Within PET-OMAD-S (machine-learned potential), WC-type ruthenium monoboride is found to have a volume of 9.9 Å³/atom.
Within PET-OMat-S (machine-learned potential), ZrRhBi in F4̄3m is found to have a volume of 22.3 Å³/atom.
Y₃Zr in Pmm2 was studied in DFT (PBEsol), where its volume equals 28.5 Å³/atom.
M'-YTaO4 in P2/c was studied in r2SCAN+SOC, where its volume equals 12.3 Å³/atom. Measurements on it find a volume of 12.25 Å³/atom (diffraction).
Within DFT (PBEsol), BaCa3Se4 in P4/mmm (at 2 GPa) is found to have a volume of 27.2 Å³/atom.
Within DFT (PBEsol), ordered Ba₀.₇₅Sr₀.₂₅ in P6̄m2 is found to have a volume of 56.4 Å³/atom.
LiPtIn₂ in Fm3̄m was studied in MACE-MPA-0 (machine-learned potential), where its volume equals 18.1 Å³/atom.
Within MACE-MPA-0 (machine-learned potential), Ca₅B₃O₉F in Cm (-1.5% strain applied along the [010] axis) is found to have a volume of 12.9 Å³/atom. Measurements on unstrained Ca5B3O9F (Cm) find a volume of 12.59 Å³/atom (diffraction).
VRuSi in P6₃/mmc was studied in DFT (PBEsol), where its volume equals 12.8 Å³/atom.
Within MACE-MPA-0 (machine-learned potential), LiAgMgSiSe₃Te in P1 is found to have a volume of 26.5 Å³/atom.
Within r2SCAN+rVV10, Pb₂FeNbO₆ in P4/mmm is found to have a volume of 12.7 Å³/atom.
Within hybrid DFT (HSE06), K₂TeBr₃Cl₃ in Cm is found to have a volume of 33.8 Å³/atom.
ordered Cd₀.₂₅Zn₀.₇₅S₀.₅Se₀.₅ in Pm was studied in DFT (r2SCAN), where its volume equals 22.5 Å³/atom.
Within DFT (PBEsol), SbAsO₄ in I4₁md is found to have a volume of 12.4 Å³/atom. As measured, SbAsO4 (P21/m) has a volume of 14.65 Å³/atom (diffraction).
L12 TiPt₃ was studied in DFT (r2SCAN), where its volume equals 15.1 Å³/atom. Experiment gives TiPt3 (Pm-3m) a volume of 14.80 Å³/atom (diffraction).
La3In2Ga in P-3m1 (-1.5% uniaxial strain along [11-20]) was studied in hybrid DFT (HSE06), where its volume equals 29.4 Å³/atom.
Ti3MoSi2 in Cmmm was studied in DFT (r2SCAN), where its volume equals 14.9 Å³/atom.
Within PET-OMAD-S (machine-learned potential), Ru (ruthenium) in Fm3̄m is found to have a volume of 13.4 Å³/atom. When Ru (P63/mmc) is measured, the volume is 13.57 Å³/atom (diffraction).
Within MS-PBEl, TiNb₂ in P6₃/mmc is found to have a volume of 17.7 Å³/atom.
Within DFT (PBEsol), MoPAs in Cmc2₁ (under biaxial strain of -0.75% in the (001) plane) is found to have a volume of 15.3 Å³/atom.
CoAlGe in P4/nmm (under biaxial strain of +2% in the (110) plane) was studied in PET-OMat-S (machine-learned potential), where its volume equals 14.7 Å³/atom.
ordered Zn₀.₇₅Hg₀.₂₅Sn₂ in Pm3̄m was studied in HISS, where its volume equals 25.9 Å³/atom.
Within PET-OMat-S (machine-learned potential), TiIrSi₂ in Pmn2₁ is found to have a volume of 14.2 Å³/atom.
B2NP in P-4m2 (-1.5% biaxial strain in the (110) plane) was studied in GFN1-xTB (tight binding), where its volume equals 8.6 Å³/atom.
Within MS-B86bl, SrLa₂InN in P4/mmm is found to have a volume of 27.9 Å³/atom.
Ir₄RhAl₅ in P4/m was studied in DFT (r2SCAN), where its volume equals 13.4 Å³/atom.
Within hybrid DFT (HSE06), La3Au3SbP2H3 in R3 is found to have a volume of 18.8 Å³/atom.
ordered Ga₀.₅Al₀.₅N in P4̄m2 (under biaxial strain of +0.8% in the (001) plane) was studied in DFT (LDA), where its volume equals 10.7 Å³/atom.
Within SevenNet-0 (machine-learned potential), Ba₄RhAsBrCl in P2/m is found to have a volume of 36.7 Å³/atom.
PtGeSi in P6̄2m was studied in optB88-vdW, where its volume equals 17.1 Å³/atom.
Within PET-OMAD-S+D3(BJ) (machine-learned potential), BaSrCaSeO₆ in F4̄3m is found to have a volume of 12.9 Å³/atom.
ordered MgHf₀.₅Zr₀.₅N₂ in P2/m was studied in DFT (r2SCAN), where its volume equals 11.3 Å³/atom.